DFT results

half-Heusler NaMgP (space group F-43m) was studied in PET-OMat-S (machine-learned potential), where its formation energy from the elements equals -0.5 eV/atom.

Within DFT-PBEsol, MgHg₂S₃ (space group Immm) is found to have a volume per atom of 20 Å³ per atom.

Within AM05, MnCo2Al (space group Fm-3m) (+2.4% biaxial strain in the (111) plane) is found to have a net magnetization of 1.0 Bohr magnetons per atom. As measured, unstrained MnCo2Al (Fm-3m) has a saturation moment per atom of 0.99 μB (polycrystal, 5 K, SQUID magnetometry).

BAl₃N₂As₂ (space group Cm) was studied in DFT-r2SCAN (remark: without LO-TO splitting), where its highest optical phonon frequency at Γ equals 773 1/cm.

Within MACE-MPA-0 (machine-learned potential), LiCo₂GaO₄ (space group I4̄2m) (remark: not the ground state) is found to have a lowest optical-branch frequency at the BZ center (negative for an imaginary mode) of 151.0 1/cm.

Within DFT-r2SCAN, CaBiAlO4 (space group C2/m) (remark: doubtful: two programs disagree under PBEsol) is found to have a length of lattice vector c of 8.010 Å.

Mo₈NbW (space group P1̄) was studied in DFT-PBEsol (remark: without LO-TO splitting), where its highest optical phonon frequency at Γ equals 274 1/cm.

Within DFT-PBEsol, BaCd₃S₄ (space group P4/mmm) (at a pressure of 2 GPa) is found to have a computed band gap Eg of 0.0 eV.